Simulation summary

- fluorite-type SrCl₂ in Fm-3m: PBE atomic volume 29.1 Å^3/atom [observed: volume 28.23 Å³/atom (diffraction)]
- Ca₂Ge in Pnma, on the r2SCAN structure: PBE0 computed smallest direct band-gap energy E_g,dir 1.32 eV
- alpha-P₄S₃: PBE formation energy per atom -0.17 eV/atom [observed: formation enthalpy -154.2 kJ/mol (298 K)]
- Ni₃Sn₄ in C2/m: r²SCAN cohesive energy 4.03 eV/atom
- CaI₂ in P-3m1: HSE06 unit-cell parameter a 4.535 angstrom, c-axis length 7.728 angstrom [observed: a = 4.489, c = 6.974 Å]
- 1T-CrTe₂ in P-3m1: LDA unit-cell parameter a 3.704 angstrom, c-axis length 5.901 angstrom [observed: a = 3.79, c = 6.1 Å (1T, quoted from earlier experiment)]
- AlB2-type VB₂ in P6/mmm: revPBE+D3 effective isotropic shear modulus μ 277 GPa, aggregate Young's modulus 641 GPa, isotropic Poisson ratio ν 0.155, elastic stiffness c11 749 GPa, elastic stiffness c12 121 GPa, elastic stiffness c13 136 GPa [observed: Young's modulus 510 GPa]
- cubic GaMo₄S₈: optB86b-vdW atomic volume 17.8 Å^3/atom [observed: volume 17.77 Å³/atom (diffraction)]
- 2H-WSe₂ in P6₃/mmc: OFR2 atomic volume 20.9 Å^3/atom [observed: volume 20.26 Å³/atom (diffraction)]
- Pb₄FeSb₆S₁₄ in P2₁/c: LDA Fe spin magnetic moment m_s 0.00 μB
- orthorhombic perovskite LaGaO₃: HSE06 effective isotropic shear modulus μ 89.5 GPa, aggregate Young's modulus 230 GPa, isotropic Poisson ratio ν 0.285, elastic stiffness c11 269 GPa, elastic stiffness c12 111 GPa, elastic stiffness c13 114 GPa
- Bi₁₂SiO₂₀ in I23: HSEsol unit-cell parameter a 10.030 angstrom [observed: a = 10.104 Å (diffraction)]
- HgCl in I4/mmm: r2SCAN, corrected for spin-orbit coupling computed smallest direct band-gap energy E_g,dir 3.54 eV
- pyrite FeS₂: r2SCAN+D4 formation energy per atom -0.56 eV/atom [observed: formation enthalpy -177.9 kJ/mol (298 K)]
- C14 TiMn₂: vdW-DF3-opt2 formation energy per atom -0.32 eV/atom [observed: formation enthalpy -86.75 kJ/mol, or -0.2997 eV/atom (298 K, drop calorimetry)]
- neodymium orthoferrite (NdFeO₃): LDA unit-cell parameter a 5.295 angstrom, length of lattice vector b 7.486 angstrom, c-axis length 5.324 angstrom [observed: a = 5.579 Å (polycrystal, 295 K, powder XRD, on the paper's own axes)]
- yellow-phase CsSnI₃ in Pnma: HSE06+D3 atomic volume 41.7 Å^3/atom [observed: volume 43.59 Å³/atom (300 K, diffraction)]
- 2H-SnS2 in P-3m1: RPBE (remark: it relaxed far from the starting structure) formation energy per atom -0.34 eV/atom [observed: formation enthalpy -153.6 kJ/mol (298 K)]
- α-MnMoO₄: revPBE+D3 (remark: D3 may have made this false) unit-cell parameter a 10.464 angstrom, length of lattice vector b 9.457 angstrom, c-axis length 7.132 angstrom, β 106.82 ° [observed: a = 10.469, b = 9.516, c = 7.143 Å (single crystal, single-crystal X-ray diffraction, on the paper's own axes)]
- monoclinic CrS: r2SCANh formation energy per atom -1.02 eV/atom [observed: formation enthalpy -155.6 kJ/mol (monoclinic, 298 K)]
- VMoO₅ in P4/n: vdW-DF3-opt2 atomic volume 13.3 Å^3/atom [observed: volume 13.30 Å³/atom (diffraction)]
- rock-salt TiN: HSE06 atomic volume 9.3 Å^3/atom [observed: volume 9.49 Å³/atom (diffraction)]
- monazite-(Nd) (NdPO₄): PBE0 (remark: 4f levels left out) computed band gap E_g 8.26 eV
- CuH in P63mc: optB86b-vdW elastic stiffness c33 155 GPa, elastic stiffness c44 33.4 GPa, elastic stiffness c66 32.3 GPa
- TbPO4 in I41/amd: r2SCAN+D4 (remark: the highest of several in any direction) zone-centre longitudinal optic mode frequency 1189 cm^-1
- PtSe₂ in P-3m1: PBE (remark: it relaxed far from the starting structure) unit-cell parameter a 3.752 angstrom, c-axis length 6.528 angstrom [observed: a = 3.73, c = 5.07 Å (CdI2 type, X-ray diffraction)]
- cubic EuF₂: AM05 (remark: without LO-TO splitting) highest optical phonon frequency at Γ 272 cm^-1
- zircon (ZrSiO₄): PBE0 computed band gap E_g 7.27 eV [observed: band gap 6.5 eV (body-centred tetragonal, approximate experimental value)]
- PbCl2-type SnCl₂, on the r2SCAN+rVV10 structure: G₀W₀@r2SCAN, plus r2SCAN's shift by spin-orbit coupling computed smallest direct band-gap energy E_g,dir 4.96 eV [observed: band gap 3.9 eV]
- green phase BaY₂CuO₅: r2SCAN+rVV10 formation energy per atom -3.06 eV/atom [observed: formation enthalpy -2660 kJ/mol, or -3.063 eV/atom (orthorhombic Pnma, 298 K, dissolution calorimetry)]
- ZnMn2O4 in I41/amd: PBEsol formation energy per atom -1.62 eV/atom [observed: formation enthalpy -1337 kJ/mol, or -1.9796 eV/atom (hetaerolite, 298.15 K)]
- RbPb₂Cl₅ in P2₁/c: HSE06+D3 computed band gap E_g 4.59 eV [observed: band gap 4.83 eV (monoclinic)]